First-principles data

## SnPbMg2Se2Te2 (space group P3m1)
SCAN results
calculated lowest direct bandgap: 1.633 eV

## C28H14I2N4 (space group P-1)
rVV10 results
remark: without LO-TO splitting
maximum zone-center phonon frequency (no LO-TO splitting): 3117 cm⁻¹

## V-Re-Mn compound V$_6$ReMn (space group Cmmm)
r²SCAN results
density of states within about 0.2 eV of the Fermi energy: 0.795 states/eV per atom

## copper chromium telluride CuCrTe$_2$ (space group R$\bar{3}$m), at p = 2 GPa
HSE06 results
magnetic moment per atom: 0.75 Bohr magnetons per atom

## Sc-Au-Sn compound ScAuSn (space group P6$_3$/mmc)
r²SCAN results
calculated density: 9.616 g/cm^3
average nearest-neighbor distance: 2.889 angstrom
a: 4.787 angstrom
unit-cell parameter c: 6.277 angstrom
shortest interatomic distance involving Au: 2.764 angstrom

## palladium niobium sulfide PdNb$_2$S$_6$ (space group C2/m), ε$_{biax}$ = +1.2% in the (010) plane
r2SCAN+D3(BJ) results
distance from Pd to its farthest first-shell neighbor: 2.349 angstrom
out-of-plane strain normal to (010): -0.275 %

## tungsten vanadium selenide W$_3$VSe$_8$ (space group P$\bar{6}$m2), ε$_{biax}$ = -0.8% in the (10$\bar{1}$0) plane
rev-vdW-DF2 results
density of states within about 0.4 eV of the Fermi energy: 0.207 states/eV per atom
spin polarisation near the Fermi level: -11.06 %
maximum spin magnetic moment on a single atom: 0.813 μ_B
ΔE vs. the undeformed cell: 1.059 meV atom⁻¹
⟨σ$_∥$⟩ (tension positive): -0.966 GPa

## TeSe (space group F$\bar{4}$3m)
RPA@r2SCAN results
remark: doubtful: it includes the strain energy of another functional's geometry
total energy with respect to the P1 structure: 650.5 meV atom⁻¹

## barium zinc arsenide BaZn$_2$As$_2$ (space group P$\bar{3}$m1), ε$_{biax}$ = +2% in the (0001) plane
PET-OMAD-S (machine-learned potential) results
V/N: 24.1 Å^3/atom
observed: unstrained BaZn2As2 (Pnma): volume 23.19 Å³/atom (diffraction)

## TiPt2Al4 (space group R-3m)
r²SCAN results
density of states within about 0.2 eV of the Fermi energy: 0.509 states/eV per atom
spin polarisation near the Fermi level: 63.43 %
maximum spin magnetic moment on a single atom: 0.727 μ_B

## Ti$_2$MnIr$_2$PdSn$_2$ (space group P$\bar{4}$m2)
mBEEF results
remark: doubtful: it includes the strain energy of another functional's geometry
formation energy per atom: -0.52 eV/atom

## Cd6S2SeTe3 (space group Cm), +1% biaxial strain in the (001) plane
r²SCAN results
V/N: 30.8 Å^3/atom

## chalcopyrite CdGeAs$_2$ (space group I$\bar{4}$2d)
TASK results
calculated lowest direct bandgap: 0.519 eV
observed: band gap 0.53 eV

## Fe-Ni-Cu compound FeNi$_3$Cu$_4$ (space group I4/mmm), at p = 15 GPa
GAM results
calculated electronic band gap: 0.00 eV

## copper bismuth fluoride CuBi$_2$F$_8$ (space group C2/m)
r²SCAN results
calculated electronic band gap: 0.96 eV

## Ba2BiI (space group P4/mmm)
PET-OMat-S (machine-learned potential) results
VRH shear modulus G: 11.73 GPa
Young's modulus E in the Hill approximation: 29.99 GPa
elastic modulus C$_{11}$: 34.46 GPa
elastic modulus C$_{12}$: 21.28 GPa
elastic modulus C$_{13}$: 6.69 GPa
elastic modulus C$_{33}$: 66.76 GPa

## AuSbS2 (space group Pnma), at 3 GPa
optPBE-vdW results
calculated electronic band gap: 0.87 eV

## Pb3Sn3S4Se2 (space group P3m1), -2% uniaxial strain along [11-20]
r2SCAN+SOC results
remark: doubtful: the cells may differ in a second way, such as a distortion that only some of them made, so their differences needn't come from the stated change
V/N: 26.7 Å^3/atom

## In$_5$N$_2$P$_3$ (space group Imm2)
r²SCAN results
formation energy per atom: -0.16 eV/atom

## lithium magnesium iodide Li$_2$MgI$_4$ (space group Cmmm)
GGA-PBEsol results
formation energy per atom: -1.35 eV/atom

## calcium lead telluride CaPb$_2$Te$_3$ (space group I4/mmm)
SevenNet-l3i5 (machine-learned potential) results
bulk modulus K: 34 GPa

## Fe3IrN (space group Pm-3m)
vdW-DF-C09 results
density of states within about 0.2 eV of the Fermi energy: 1.058 states/eV per atom
spin polarisation near the Fermi level: -15.31 %
maximum spin magnetic moment on a single atom: 2.166 μ_B

## Ta-Nb-Co-Al compound TaNb$_2$Co$_8$Al (space group R3m)
MACE-MPA-0 (machine-learned potential) results
elastic modulus C$_{44}$: 64.70 GPa
Poisson's ratio from the Hill-averaged bulk and shear moduli: 0.356
isotropic aggregate V$_P$: 5.732 km/s
polycrystalline transverse sound velocity: 2.712 km/s
Debye temperature from elastic constants: 391.5 K

## Pt-Cu compound PtCu$_3$ (space group Pmm2), uniaxially strained by -3% along [010], zero transverse strain
GGA-PBEsol results
remark: doubtful
ΔE vs. the undeformed cell: 12.52 meV atom⁻¹

## WReSeS$_3$, sheet
SOGGA results
formation energy per atom: -0.56 eV/atom

## MnPt2Sn (space group Fm-3m)
GGA-PBEsol results
V/N: 16.1 Å^3/atom

## Ca-Ir-Sn compound CaIr$_2$Sn$_7$ (space group I4/mmm)
GGA-PBEsol results
bulk modulus K: 83 GPa

## plutonium platinum silicide PuPt$_2$Si$_2$ (space group P4/nmm), ε$_{biax}$ = +1% in the (001) plane
vdW-DF2 results
remark: not the ground state
magnetic moment per atom: 1.05 Bohr magnetons per atom

## LiLa$_2$AuO$_2$S$_2$ (space group P$\bar{4}$m2)
GGA-PBEsol results
Debye temperature from elastic constants: 297.7 K

## Ag-Cu-In compound Ag$_4$CuIn (space group F$\bar{4}$3m)
GGA-PBEsol results
formation energy per atom: 0.23 eV/atom

## Co-Cu compound CoCu$_3$ (space group Cmmm)
PET-OMat-S (machine-learned potential) results
VRH shear modulus G: 59.58 GPa
Young's modulus E in the Hill approximation: 158.3 GPa
Poisson's ratio from the Hill-averaged bulk and shear moduli: 0.328
isotropic aggregate V$_P$: 5.098 km/s
polycrystalline transverse sound velocity: 2.577 km/s
Debye temperature from elastic constants: 380.5 K

## cubic Cs2ScRuO6 (space group Fm-3m)
LDA results
Poisson's ratio from the Hill-averaged bulk and shear moduli: 0.282
isotropic aggregate V$_P$: 6.317 km/s
polycrystalline transverse sound velocity: 3.479 km/s
Debye temperature from elastic constants: 488.1 K